crystal & space group & system & experimental value & theory & remark & result \\
\hline
C6H18Cl4P2Si & P2_1/c & external pressure of 1 GPa & C6H18Cl4P2Si (P21/c) at ambient pressure: volume 11.17 Å³/atom (120 K, diffraction) & PET-OMAD-S+D3(BJ) (machine-learned potential) & - & volume 10 Å³/atom \\
LuBiSi2O7 & C2 & - & - & HSE06 & - & computed smallest direct gap 5.008 eV \\
Mn3Pb & Pm-3m & - & - & LDA & not the ground state; doubtful & energy of formation 0.6 eV/atom \\
SnC2O4 & C2/c & - & - & rev-vdW-DF2 & - & volume 14 Å³/atom \\
MgTaAg6 & P4/mmm & - & - & PBEsol & - & computed band gap 0.0 eV \\
Au2AgSn6 & C2/m & - & - & LDA & doubtful: it includes the strain energy of another functional's geometry & energy of formation 0.0 eV/atom \\
Sn3Cd2SeTe4 & R3m & - & - & HSE06 & - & computed band gap 0.0 eV \\
Li2GeSe3 & Cc & - & - & LDA & doubtful: it includes the strain energy of another functional's geometry & energy of formation -0.8 eV/atom \\
CaPb2 & R-3m & - & - & PET-MAD-S 1.6 (machine-learned potential) & - & volume 34 Å³/atom \\
zinc blende InSb & - & - & band gap 0.18 eV (cubic, 300 K) & HSE12s & - & computed smallest direct gap 0.351 eV \\
MoSe2 & R-3m & at the lattice parameters of SnSe2 & - & r²SCAN+rVV10 & doubtful: the cell isn't fully relaxed & density of states within about 0.2 eV of the Fermi level 0.794 states/eV per atom; spin polarisation near the Fermi level 98.74 %; largest spin moment on one atom 2.073 μB \\
C4H10O & P1 & - & - & rVV10 & - & density 1.106 g/cm³; mean distance to the nearest neighbour 1.087 Å \\